First-principles data

formula; space group; case; method; remark; maximum zone-center phonon frequency (no LO-TO splitting) [cm⁻¹]; measured
In3SbSe3Te3; Pm, No. 6; in the unit cell of Bi3SbSe3Te3; r2SCAN+rVV10; without LO-TO splitting; 187; -
Si3Sn; P-4m2, No. 115; (001)-plane biaxial strain: -1.6%; MACE-MPA-0 (machine-learned potential); without LO-TO splitting; 407; -
PbGe2Si5; R3m, No. 160; -; GFN1-xTB (tight binding); without LO-TO splitting; 443; -
MnAu2; I4/mmm, No. 139; at 15 GPa; CHGNet 0.3.0 (machine-learned potential); without LO-TO splitting; 183; -
3R-MoSSe; -; (0001)-plane biaxial strain: -3%; r2SCAN+D3(BJ); without LO-TO splitting; 456; MoSSe (Janus 2H-type monolayer, P3m1): highest zone-centre phonon 441 cm⁻¹ (monolayer, 298 K, Raman)
Ti2SiGe; Pmmm, No. 47; -; GGA-PBE; without LO-TO splitting; 354; -
AlB5N3P3; P-6m2, No. 187; -; GFN1-xTB (tight binding); "doubtful: it relaxed to a cell whose proportions differ from the given one's by over 8%; without LO-TO splitting"; 1213; -
LaAsO4; I41/amd, No. 141; at 4 GPa; DFT-LDA; without LO-TO splitting; 876; -